First-principles data

Formula; Symmetry; System; Method; Remark; Result; experiment
hexagonal nickel selenide; P63/mmc, hexagonal; -; optB88-vdW; -; "DOS within ~0.2 eV of EF 0.665 states/eV per atom; average vF 3.986 10⁵ m/s"; -
FeNi2O3; P-3m1; -; DFT (LDA); -; "DOS within ~0.2 eV of EF 1.259 states/eV per atom; DOS spin polarization near EF -41.37 %; max. atomic spin moment ms 3.564 Bohr magnetons"; -
AlPt; P213; on the lattice of MgPt; LAK; doubtful; DOS within ~0.2 eV of EF 0.197 states/eV per atom; -
BaSrSi4; I-4m2; +1.5% biaxial strain in the (001) plane, other dimensions held; DFT-PBE; -; DOS within ~0.2 eV of EF 0.310 states/eV per atom; -
MgIr2Sn; Fm-3m, cubic; -; DFT-PBE; -; "DOS within ~0.2 eV of EF 0.465 states/eV per atom; average vF 3.357 10⁵ m/s"; -
rock-salt ZrN; Fm-3m; -; LDA+SOC; -; "DOS within ~0.2 eV of EF 0.330 states/eV per atom; average vF 10.24 10⁵ m/s"; -
Sr2ScReO6; Fm-3m, cubic; +2.25% biaxial strain in the (001) plane; DFT-PBEsol; -; "DOS within ~0.2 eV of EF 0.433 states/eV per atom; energy relative to the unstrained structure 13.71 meV/atom; mean in-plane stress σ∥ (positive = tensile) 7.500 GPa"; -
NbWC; P4/nmm, tetragonal; -; WC; -; DOS within ~0.2 eV of EF 0.474 states/eV per atom; -
rock-salt niobium nitride; -; -; LAK; -; DOS within ~0.2 eV of EF 0.491 states/eV per atom; -
PbSn; I-4m2, tetragonal; at 2 GPa; DFT-PBE; -; "DOS within ~0.2 eV of EF 0.550 states/eV per atom; average vF 11.98 10⁵ m/s"; -
SrAg4SbBi; R3m, rhombohedral; -; SCAN; -; DOS within ~0.2 eV of EF 0.164 states/eV per atom; -
BaSrNb2O6; P4/mmm; -; TPSS; -; DOS within ~0.2 eV of EF 0.255 states/eV per atom; -
PbSi3C2Ge2; P3m1, trigonal; -; GFN1-xTB (tight binding); -; DOS within ~0.2 eV of EF 0.230 states/eV per atom; -
AlCu; R-3m, rhombohedral; -; WC; -; "DOS within ~0.2 eV of EF 0.327 states/eV per atom; average vF 9.688 10⁵ m/s"; -
Ti2TaVSi4; Pmmm; +1.5% uniaxial strain along [010]; DFT-r2SCAN; -; "DOS within ~0.2 eV of EF 0.474 states/eV per atom; energy relative to the unstrained structure 1.246 meV/atom; uniaxial normal stress (compression negative) 2.126 GPa"; -
Pt5CoSi2Ge; Pm; +2% biaxial strain in the (001) plane, other dimensions held; DFT-PBEsol; -; "DOS within ~0.2 eV of EF 0.523 states/eV per atom; DOS spin polarization near EF -34.81 %; max. atomic spin moment ms 0.573 Bohr magnetons; energy relative to the unstrained structure 14.67 meV/atom; mean in-plane stress σ∥ (positive = tensile) 8.143 GPa"; -
rutile molybdenum dioxide; -; -; revPBE; -; "DOS within ~0.2 eV of EF 0.259 states/eV per atom; DOS spin polarization near EF 87.43 %; max. atomic spin moment ms 1.171 Bohr magnetons"; -
δ-hafnium nitride; -; -; DFT-r2SCAN; -; "DOS within ~0.2 eV of EF 0.296 states/eV per atom; average vF 11.13 10⁵ m/s; GH 169.2 GPa; Young's modulus E in the Hill approximation 425.4 GPa; single-crystal elastic constant C11 632.9 GPa; single-crystal elastic constant C12 122.2 GPa"; shear modulus 202 GPa (cubic), Young's modulus 498 GPa (rock salt, orientation average from single-crystal elastic constants), C11 679 GPa (295 K, neutron scattering), C12 119 GPa (295 K, neutron scattering)
TiVSe2Te2; -; isolated sheet, +1% biaxial strain in its plane; DFT-PBE; -; "DOS within ~0.2 eV of EF 0.515 states/eV per atom; DOS spin polarization near EF 49.99 %; max. atomic spin moment ms 1.203 Bohr magnetons"; -
silver; Fm-3m, cubic; -; revPBE; -; "DOS within ~0.2 eV of EF 0.280 states/eV per atom; average vF 13.81 10⁵ m/s; GH 24.53 GPa; Young's modulus E in the Hill approximation 66.61 GPa; single-crystal elastic constant C11 95.75 GPa; single-crystal elastic constant C12 69.21 GPa"; shear modulus 30 GPa (bulk), Young's modulus 80 GPa (fcc, 293 K), C11 124 GPa (fcc, 298 K), C12 93.7 GPa (single crystal, 298 K)
SiGa; F-43m, cubic; -; DFT-r2SCAN; -; "DOS within ~0.2 eV of EF 0.560 states/eV per atom; average vF 7.994 10⁵ m/s"; -
ordered Ta0.5Nb0.5C; R-3m, rhombohedral; -; LAK; -; "DOS within ~0.2 eV of EF 0.318 states/eV per atom; average vF 7.794 10⁵ m/s"; -
Hf2NbTi2C5; R3m, rhombohedral; -; WC; -; DOS within ~0.2 eV of EF 0.234 states/eV per atom; -
Nb3Sb; Pm-3n, cubic; +1% uniaxial strain along [110]; RPBE; doubtful; DOS within ~0.2 eV of EF 0.476 states/eV per atom; -
ScNb3; P2/m; -; DFT-PBEsol; -; DOS within ~0.2 eV of EF 1.328 states/eV per atom; -
ordered Ta0.5Nb0.5P; Pmm2, orthorhombic; -; DFT-PBEsol; -; "DOS within ~0.2 eV of EF 0.182 states/eV per atom; average vF 3.439 10⁵ m/s"; -
Ti4PtSi3; Pm, monoclinic; +3% uniaxial strain along [001]; DFT-PBE; -; "DOS within ~0.2 eV of EF 0.823 states/eV per atom; energy relative to the unstrained structure 4.642 meV/atom; uniaxial normal stress (compression negative) 3.226 GPa"; -
D022 niobium trialuminide; -; -; DFT (LDA); -; DOS within ~0.2 eV of EF 0.130 states/eV per atom; -
FeCo2Pt; C2/m, monoclinic; on the lattice of FeCo2Ni; DFT-PBEsol; -; "DOS within ~0.2 eV of EF 1.161 states/eV per atom; average vF 2.765 10⁵ m/s; DOS spin polarization near EF -59.35 %; max. atomic spin moment ms 2.491 Bohr magnetons"; -
In2Cu3Sn2; C2/m, monoclinic; -; LDA (VWN); -; DOS within ~0.2 eV of EF 0.407 states/eV per atom; -
SrCu2O3; Cmmm, orthorhombic; -; DFT-r2SCAN; -; DOS within ~0.2 eV of EF 0.302 states/eV per atom; -
AlB2-type yttrium diboride; -; -1.5% uniaxial strain along [1-100]; DFT-PBE; -; "DOS within ~0.2 eV of EF 0.324 states/eV per atom; average vF 6.089 10⁵ m/s"; -